Calculated properties

AM05 run on ZrWC2 in P-6m2, (11-20) surface, 4.6 Å film finished: work function Φ = 3.12 eV
WC run on NiFe, (101) film, about 8 Å thick finished: work function Φ = 4.99 eV
DFT-PBE run on CaPd2P2 (100) in #139, thickness t = 4.1 Å (remark: doubtful) finished: work function Φ = 3.77 eV
DFT-PBEsol run on YAl2Si2 (11-20) in #164, thickness t = 8.4 Å finished: work function Φ = 4.03 eV
DFT-PBEsol run on PtNiGe2 (010) in #26, thickness t = 11.9 Å finished: work function Φ = 4.79 eV
DFT (LDA) run on La3SiI5 (100) in #2, thickness t = 7.8 Å finished: work function Φ = 3.57 eV
r²SCAN+SOC run on Mo (110), thickness t = 8.9 Å finished: work function Φ = 4.65 eV; vs measured: work function 4.95 eV ((110) face)
DFT-PBE run on MnCo2Pd in P4mm, (110) surface, 3.9 Å film finished: work function Φ = 4.54 eV
DFT-PBEsol run on trigonal Te in P3121, (0001) surface, 8.0 Å film finished: work function Φ = 4.95 eV; vs measured: Te (P3121): work function 4.8 eV (photoelectric)
DFT-PBEsol run on CoAl2 (001) in #139, thickness t = 4.1 Å finished: work function Φ = 3.87 eV
DFT-PBE run on Au3CuSn4 (100) in #12, thickness t = 16.5 Å finished: work function Φ = 4.51 eV
PBE+D3(BJ) run on 1T-PtSe2, 2D sheet, N = 4 layers finished: work function Φ = 4.74 eV
DFT-PBE run on ThCr2Si2-type BaRu2As2 in I4/mmm, (101) surface, 11.8 Å film finished: work function Φ = 4.19 eV
DFT-PBEsol run on C54 TiSi2 in Fddd, (010) surface, 4.1 Å film finished: work function Φ = 4.45 eV; vs measured: TiSi2 (Fddd): work function 4 eV (approximate mid-value of reported values)
DFT-PBEsol run on Mn3Pt (0001) in #194, thickness t = 7.9 Å (remark: doubtful) finished: work function Φ = 5.34 eV
DFT (LDA) run on TiIrO4 (010) in #65, thickness t = 13.0 Å finished: work function Φ = 6.41 eV
RPBE run on VO2, (100)-oriented slab, ≈9 Å thick, O → S substitution at the outermost O sites finished: work function Φ = 5.82 eV
DFT-PBEsol run on PdNi5 in P2/m, (001) surface, 12.2 Å film finished: work function Φ = 5.19 eV
PW91 run on HfTiC2 in P4/mmm, (110) surface, 4.5 Å film (remark: doubtful) finished: work function Φ = 3.44 eV
WC run on AgIn (11-20) in #187, thickness t = 9.7 Å finished: work function Φ = 3.82 eV
DFT-PBEsol run on In2Ga (001) in #139, thickness t = 12.6 Å finished: work function Φ = 4.20 eV
DFT (LDA) run on MnPS3 in #12, 2D sheet, 1-layer-thick film (remark: not the ground state) finished: work function Φ = 5.35 eV; vs measured: MnPS3 (layered MPS3 structure, C2/m): work function 5.45 eV (few layers, 13 layers, (001) face, ARPES secondary electron cutoff)
DFT-PBEsol run on clinocervantite (SbO2), (001) facet, thickness t = 9.1 Å finished: work function Φ = 5.43 eV
PBE+D3(BJ) run on LiMg2Sn (010) in #8, thickness t = 9.7 Å finished: work function Φ = 3.25 eV
DFT (r2SCAN) run on Ge2SSe, Sb atom occupying a S lattice site (site 1 of 2) in a sheet, 25% Sb substitution finished: work function Φ = 4.46 eV
DFT-PBE run on HfZrAs4 (100) in #31, thickness t = 3.6 Å finished: work function Φ = 4.43 eV
DFT-PBEsol run on FeCoNi2 (110) in #99, thickness t = 6.9 Å finished: work function Φ = 4.76 eV
BLYP run on rock-salt NiH (001), thickness t = 5.6 Å finished: work function Φ = 4.08 eV
DFT-PBE run on Sn3SSe5, neutral Sn vacancy (next to 6 Se) in a sheet, 27 atoms per supercell (remark: doubtful) finished: work function Φ = 5.81 eV
DFT-PBE run on cubic NbC (001), thickness t = 13.5 Å finished: work function Φ = 3.73 eV; vs measured: NbC (Fm-3m): work function 4.1 eV
DFT (r2SCAN) run on MoSi (001) in #198, thickness t = 9.7 Å finished: work function Φ = 4.11 eV
DFT-PBE run on PdBiSb (001) in #2, thickness t = 12.6 Å finished: work function Φ = 3.98 eV